Simulation summary

A15 Nb3Ga
functional: DFT (PBE)
DOS near EF (about ±0.2 eV): 1.502 states/eV per atom

C (carbon) in No. 227, -1% biaxial strain parallel to (001)
functional: PET-MAD-S 1.6 (machine-learned potential)
V/N: 5.5 A^3/atom
measured: unstrained C (Fd-3m): volume 5.67 Å³/atom (283 K, diffraction)

antifluorite dipotassium telluride
functional: GW (G0W0 from PBE)
calculated smallest direct gap: 3.788 eV

rock-salt SrO in Fm-3m, -0.5% biaxial strain in the (111) plane
functional: PBEsol+D3(BJ)
remark: doubtful
hole eff. mass (directional harmonic avg.): 0.808 m_e

AlB2-type magnesium diboride
functional: PET-OMat-S (machine-learned potential)
remark: without LO-TO splitting
highest optical phonon frequency at Γ: 687 1/cm

NaLi5Sb2 in P3m1
functional: DFT (PBEsol)
bulk modulus B0: 27 GPa

GaBP2 in No. 115
functional: DFT (PBEsol)
V/N: 15.5 A^3/atom

wurtzite indium monoarsenide in No. 186
functional: PBE0
calculated smallest direct gap: 1.073 eV
measured: InAs (wurtzite, P63mc): band gap 0.48 eV (nanostructure, 10 K, polarized photocurrent spectroscopy)